- H-phase Ti₂CS: BLYP lattice constant a 3.256 Å, lattice constant c 11.391 Å; vs observed: a = 3.209, c = 11.21 Å (Ti4C2S2 type, 298 K)
- NaLuS₂ (sodium lutetium sulfide) [R3̄m]: revPBE+D3 lattice constant a 3.841 Å, lattice constant c 19.468 Å; vs observed: a = 3.891 Å (X-ray diffraction)
- Be2(BO3)(OH) [Pbca]: PBEsol lattice constant a 4.427 Å, lattice constant b 9.804 Å, lattice constant c 12.078 Å; vs observed: a = 4.436, b = 9.654, c = 12.347 Å (diffraction, on the paper's own axes)
- Sc₅Ga₃ [P6₃/mcm]: SCAN lattice constant a 8.054 Å, lattice constant c 5.916 Å; vs observed: a = 8.067, c = 6.036 Å (Si3Mn5 type)
- CsCl-type caesium auride: PBEsol lattice constant a 4.161 Å; vs observed: a = 4.258 Å (293 K, diffraction)
- Nb₃Se₅Cl₇ [P2₁/m]: rev-vdW-DF2 lattice constant a 7.606 Å, lattice constant b 12.656 Å, lattice constant c 8.076 Å, cell angle β 107.01 degrees
- Hf₃Ge₂ [P4/mbm]: PBE lattice constant a 7.164 Å, lattice constant c 3.706 Å; vs observed: a = 7.06, c = 3.72 Å (U3Si2 type)
- sylvite (muriate of potash): optB86b-vdW lattice constant a 6.250 Å; vs observed: a = 6.27 Å (NaCl type)
- spinel cadmium thioindate: RPBE lattice constant a 11.139 Å; vs observed: a = 10.797 Å (spinel)
- CsBi₃Se₅ [Pnma]: r2SCAN+D4 lattice constant a 22.744 Å, lattice constant b 4.161 Å, lattice constant c 12.444 Å; vs observed: a = 22.74, b = 4.171, c = 12.472 Å (293 K, diffraction, on the paper's own axes)
- Bi₂O₂Se (bismuth oxyselenide) [I4/mmm]: rVV10 lattice constant a 3.955 Å, lattice constant c 12.490 Å; vs observed: a = 3.891, c = 12.213 Å (diffraction)
- Na3As-type trisodium antimonide: PBE lattice constant a 5.372 Å, lattice constant c 9.550 Å; vs observed: a = 5.366 Å
- AgVO₂(IO₃)₂ [Pccn]: r2SCANh lattice constant a 10.660 Å, lattice constant b 17.857 Å, lattice constant c 14.127 Å
- fluorite-type AuGa₂: SCAN lattice constant a 6.014 Å; vs observed: a = 6.07 Å (fluorite type (C1))
- thenardite-type cadmium orthosilicate: rev-vdW-DF2 lattice constant a 6.043 Å, lattice constant b 9.861 Å, lattice constant c 11.912 Å; vs observed: a = 6.011 Å (single crystal, single-crystal X-ray diffraction, on the paper's own axes)
- LiBa₄Ga₅Se₁₂ [P4̄2₁c]: PBE0 lattice constant a 13.735 Å, lattice constant c 6.547 Å; vs observed: a = 13.591, c = 6.515 Å (93 K, diffraction)
- alpha-niobium(IV) oxide: SCAN lattice constant a 13.700 Å, lattice constant c 5.994 Å; vs observed: a = 4.837 Å (tetragonal, subcell; superstructure a is 2√2 times larger, X-ray and electron diffraction)
- CsOs2O6 [Fd-3m]: LAK lattice constant a 10.239 Å; vs observed: a = 10.148 Å (beta-pyrochlore, cubic, 300 K, powder XRD)
- alpha-BIBO: MS2 lattice constant a 6.984 Å, lattice constant b 5.205 Å, lattice constant c 6.556 Å, cell angle β 105.36 degrees; vs observed: a = 7.12, b = 4.995, c = 6.508 Å (four-circle X-ray diffraction, on the paper's own axes)
- orthorhombic tungsten(IV) telluride: r2SCAN+rVV10 lattice constant a 3.500 Å, lattice constant b 6.278 Å, lattice constant c 14.383 Å; vs observed: a = 3.496, b = 6.282, c = 14.073 Å (orthorhombic Td, earlier experimental lattice parameter, on the paper's own axes)
- Mg2GeSe4 [Pnma]: LAK lattice constant a 13.603 Å, lattice constant b 7.904 Å, lattice constant c 6.392 Å
- Ba₃Tb₂P₄S₁₆ [Pbcn]: LAK lattice constant a 19.469 Å, lattice constant b 10.423 Å, lattice constant c 12.820 Å; vs observed: a = 19.113, b = 10.261, c = 12.616 Å (293 K, diffraction, on the paper's own axes)
- rock-salt titanium(IV) carbide [Fm3̄m]: PBE0 lattice constant a 4.304 Å; vs observed: a = 4.33 Å
- CrB-type nickel monoboride: RPBE lattice constant a 2.974 Å, lattice constant b 7.412 Å, lattice constant c 3.000 Å; vs observed: a = 2.93 Å (oC8, on the paper's own axes)